First-principles data

Compound & Space group & Case & measured & Functional & Atomic volume [Å³/atom] \\
\hline
CuBSi & P6$_3$/mmc, no. 194 & - & - & DFT-LDA & 11 \\
wurtzite indium arsenide & P6$_3$mc, no. 186 & - & InAs (F-43m): volume 27.79 Å³/atom (diffraction) & GFN1-xTB (tight binding) & 28 \\
In$_2$CS & R3m, no. 160 & -1% biaxial strain in the (0001) plane & - & DFT-LDA & 20 \\
IrMoO$_5$ & Amm2, no. 38 & +3.6% biaxial strain in the (001) plane & - & MACE-MPA-0 (machine-learned potential) & 14 \\